First-principles data

Crystal  Space group  System  Theory  Remark  Result  lab value
NaFe₂AsO₁₂S₂  P-1, triclinic  -  r2SCAN+rVV10  -  theoretical band gap 1.97 eV  -
V₇HfGd₇SiO₃₂  Fmm2, orthorhombic  -  hybrid DFT (HSE06)  -  formation energy -2.98 eV per atom  -
BaAg2SiO4  I222  -  r2SCANh  -  formation energy -2.04 eV per atom  -
Ir₃OsCe₂  R-3m, rhombohedral  -  DFT (r2SCAN)  the magnetic order is undecided  magnetic moment 0.20 μB per atom  -
MoZr₂O₆  P-1, triclinic  -  r2SCAN+U  the magnetic order is undecided  magnetic moment 0.22 μB per atom  -
Al₃₄N₃₆H₆  Cm, monoclinic  -  hybrid DFT (HSE06)  -  theoretical least direct gap 5.10 eV  -
WPb₂CaO₆  P2₁/c, monoclinic  -  r2SCAN+rVV10  -  formation energy -2.22 eV per atom  -
Sr2PaN3  C2/m  (10-1) surface  DFT (r2SCAN)  -  surface energy 0.73 J/m²  -
Sn₂Hf  P6₂22, hexagonal  -  hybrid DFT (HSE06)  -  theoretical band gap 0.00 eV  -
kurnakovite (MgB₃O₃(OH)₅·5H₂O)  -  -  r2SCAN+rVV10  -  formation energy -1.59 eV per atom  -
CrNaF₆(102) slab  P4₂/mcm, tetragonal  -  r2SCAN+U+rVV10  -  ionization energy 8.72 eV  -
BaTeSe₂(100) slab  P-42₁m, tetragonal  -  HSE06, as a correction to r2SCAN+rVV10  about 1.3 eV less on a face of like energy  ionisation energy by HSE06 5.96 eV; electron affinity by HSE06 at the most stable face 4.11 eV  -
ZnAgLiSiO₄  Pc, monoclinic  -  hybrid DFT (HSE06)  -  volume 11.7 Å³ per atom  -
Mo₃Zr₂C₅(201) slab  Cmcm, orthorhombic  -  DFT (r2SCAN)  -  surface energy 2.60 J/m²  -
sulvanite-type copper niobium sulfide  P-43m, cubic  without spin polarization  hybrid DFT (HSE06)  -  volume 21.6 Å³ per atom  Cu3NbS4 (P-43m): volume = 20.80 Å³/atom (294 K, diffraction)
FeMn(001) slab  Pmma, orthorhombic  -  DFT (r2SCAN)  -  surface energy 1.70 J/m²  -